{"compound": "TaMo2Pt", "space_group": "P42/mmc", "method": "r²SCAN+D3(BJ)-ATM+SOC", "remark": "doubtful: it includes the strain energy of another functional's geometry", "formation energy [eV per atom]": -0.22}
{"compound": "BiInSb2Te6", "space_group": "R3m", "method": "rVV10", "density of states N(E) averaged over approximately EF ± 0.2 eV [states/eV per atom]": 0.068}
{"compound": "Mg2Sc6N", "space_group": "Fm-3m", "method": "MACE-MPA-0 (machine-learned potential)", "polycrystalline shear modulus in the Voigt-Reuss-Hill approximation [GPa]": 26.00, "Young's modulus (Voigt–Reuss–Hill average) [GPa]": 68.71, "elastic constant C11 [GPa]": 75.15, "elastic constant C12 [GPa]": 58.44, "elastic constant C44 [GPa]": 52.97, "polycrystalline Poisson's ratio ν (Hill average)": 0.321}
{"compound": "lithium hydroxide", "space_group": "Ama2", "method": "HSE06", "cell volume per atom [Å^3/atom]": 7.7, "experiment": "LiOH (P4/nmm): volume 9.08 Å³/atom (diffraction)"}
{"compound": "ordered Ge0.75Sn0.25", "space_group": "P-3m1", "method": "GFN1-xTB (tight binding)", "cell volume per atom [Å^3/atom]": 26.3}
{"compound": "MgSc3Ru2", "space_group": "P4/mmm", "method": "vdW-DF2", "calculated electronic band gap [eV]": 0.00}
{"compound": "PdIr2Si2", "space_group": "P-3m1", "method": "HSE06", "formation energy [eV per atom]": -0.69}
{"compound": "CuAu-ordered Ga0.5Al0.5N", "system": "under 7.5 GPa pressure", "method": "PBEsol on HSE06 bands + SOC", "electron mobility (directional average, 300 K) [cm²/(V s)]": 761.8, "electron mobility (⊥ c, 300 K) [cm²/(V s)]": 843.4, "μe,∥c (300 K) [cm²/(V s)]": 598.6, "p-type carrier mobility at room temperature (orientational average) [cm²/(V s)]": 71.89, "basal-plane hole mobility at room temperature [cm²/(V s)]": 75.81, "mobility of holes in the c direction at room temperature [cm²/(V s)]": 64.03, "experiment": "Ga0.5Al0.5N (alloy, P63mc): electron mobility 74 cm²/(V s) (film, 4.4e+18 carriers per cm³, n-type, Si-In co-doped), electron mobility 33.6 cm²/(V s) (film, doped, 1.4e+18 carriers per cm³, 295 K, Hall mobility, van der Pauw Hall effect); Ga0.5Al0.5N (alloy, wurtzite, P63mc): hole mobility 2.7 cm²/(V s) (film, 2.2e+17 carriers per cm³, p-type, Mg-doped, on AlN/sapphire template)"}
{"compound": "Ca2CoPt3", "space_group": "C2/m", "method": "PBEsol", "transverse acoustic velocity vT in polycrystalline form [km/s]": 2.392, "Debye temperature ΘD from the average sound velocity [K]": 306.9}
{"compound": "HfTiSn2C4", "space_group": "P3m1", "method": "PBEsol", "elastic constant C13 [GPa]": 84.37, "elastic constant C33 [GPa]": 261.4, "elastic constant C44 [GPa]": 36.50, "polycrystalline Poisson's ratio ν (Hill average)": 0.329, "longitudinal sound velocity vl (polycrystalline) [km/s]": 5.638, "transverse acoustic velocity vT in polycrystalline form [km/s]": 2.849}
{"compound": "LiO8", "space_group": "C2", "system": "under biaxial strain of -1.6% in the (001) plane", "method": "PBEsol", "density of states N(E) averaged over approximately EF ± 0.2 eV [states/eV per atom]": 0.257, "strain energy per atom [meV/atom]": 1.476, "average of the two in-plane principal stresses (tension taken as positive) [GPa]": -1.533}
{"compound": "PtCu3", "space_group": "I4/mmm", "method": "PBEsol", "cell volume per atom [Å^3/atom]": 12.3}
{"compound": "BaCaBiTaO6", "space_group": "Cm", "method": "r2SCAN", "electron effective mass [m_e]": 0.73}
{"compound": "BaFCl", "space_group": "P-6m2", "method": "HSE06", "calculated minimum direct band gap [eV]": 6.265}
{"compound": "Sc2InAlN4", "space_group": "Cmmm", "system": "under biaxial strain of -2% in the (100) plane", "method": "r2SCAN", "cell volume per atom [Å^3/atom]": 10.7}
{"compound": "Ge13C", "space_group": "I-4m2", "method": "LDA", "cell volume per atom [Å^3/atom]": 20.1}
{"compound": "HfW", "space_group": "P4/nmm", "method": "LDA", "cell volume per atom [Å^3/atom]": 17.7}
{"compound": "ordered AlAs0.2Sb0.8", "space_group": "Imm2", "method": "HLE16", "hole conductivity effective mass (directional harmonic mean) [m_e]": 0.222}
{"compound": "Ti2WPd", "space_group": "P4/mmm", "method": "EAM (force field)", "elastic constant C44 [GPa]": 102.2, "polycrystalline Poisson's ratio ν (Hill average)": 0.355, "longitudinal sound velocity vl (polycrystalline) [km/s]": 5.285, "transverse acoustic velocity vT in polycrystalline form [km/s]": 2.505, "Debye temperature ΘD from the average sound velocity [K]": 327.9}
{"compound": "Pd2Ni", "space_group": "I4/mmm", "system": "under uniaxial strain of +2% in the [001] direction", "method": "OFR2", "density of states N(E) averaged over approximately EF ± 0.2 eV [states/eV per atom]": 1.211, "average Fermi velocity [10⁵ m/s]": 3.273, "spin polarization near the Fermi level [%]": -69.35, "largest on-site spin moment [μ_B]": 0.918}
{"compound": "SnSi11", "space_group": "Pmm2", "method": "PBEsol", "remark": "doubtful: the gap is so narrow that the bands may be crossed or inverted", "calculated electronic band gap [eV]": 0.07}
{"compound": "ordered CaS0.75Se0.25", "space_group": "P4/mmm", "system": "under 0.5 GPa pressure", "method": "r²SCAN+SOC", "calculated electronic band gap [eV]": 2.57}
{"compound": "Cd2Si", "space_group": "Fm-3m", "method": "r²SCAN+D3(BJ)", "cell volume per atom [Å^3/atom]": 21.5}
{"compound": "ordered Ge0.5Si0.5C", "space_group": "P-4m2", "system": "under 2 GPa pressure", "method": "r2SCAN", "volume strain εV [%]": -0.933}